Calculated properties

compound & space group & system & method & remark & result & experimental value \\
\hline
Cd1 Si1 Sr1 & P6₃/mmc & - & DFT-HSE06 & - & average volume per atom 26.7 Å³/atom & - \\
Al4 As1 In1 Sb4 & R3m & +0.75% [112̄0] uniaxial strain & CHGNet 0.3.0 (machine-learned potential) & - & strain energy per atom 0.067 meV atom⁻¹; uniaxial normal stress (compression negative) 0.109 GPa & - \\
Bi1 Nb1 O4 & I4₁/a & - & r²SCAN+rVV10 & - & average volume per atom 13.2 Å³/atom & Bi1 Nb1 O4 (P-1): volume = 13.55 Å³/atom (diffraction) \\
Ca2 F8 Sn1 & C2/m & - & DFT-HSE06 & - & average volume per atom 14.1 Å³/atom & - \\
N4 Nb1 V2 Zr1 & Pmm2 & - & DFT-PBEsol & - & ΔE_f -1.36 eV atom⁻¹ & - \\
Al2 In3 N8 Sc3 & P2/m & -3% [010] uniaxial strain & DFT-HSE06 & - & calculated direct band gap 3.398 eV & - \\
B19 TiPd & Pmma & - & DFT-r2SCAN & - & density of electronic states g(E) within roughly 0.2 eV on either side of the Fermi level 1.031 states/eV per atom; ⟨v_F⟩ 3.209 10⁵ m/s & - \\
Mn1 Mo1 V2 & P4/mmm & - & vdW-DF2 & - & average volume per atom 14.0 Å³/atom & - \\
Cu4 Hf1 Y1 & P4/mmm & - & DFT-PBEsol & - & c33 179.8 GPa; c44 49.86 GPa; directionally averaged bare plasma frequency 3.796 eV; unscreened plasma energy in the basal plane 4.383 eV; ω_p ∥ c 2.192 eV; ρ_0λ averaged over transport directions 16.66 10⁻¹⁶ Ω m² & - \\
Si3 Sn1 & Pmma & -2% [001] uniaxial strain & DFT-HSE06 & - & calculated energy gap 0.00 eV & - \\
LiCuGa2Se4 & I-4 & +1.5% uniaxial strain along [110] & DFT-r2SCAN & without LO-TO splitting & highest optical phonon frequency at Γ 359 1/cm & - \\
Hf2 Mo1 Pd1 & Fm3̄m & - & DFT-PBEsol & - & Debye temperature from elastic wave velocities 309.0 K & - \\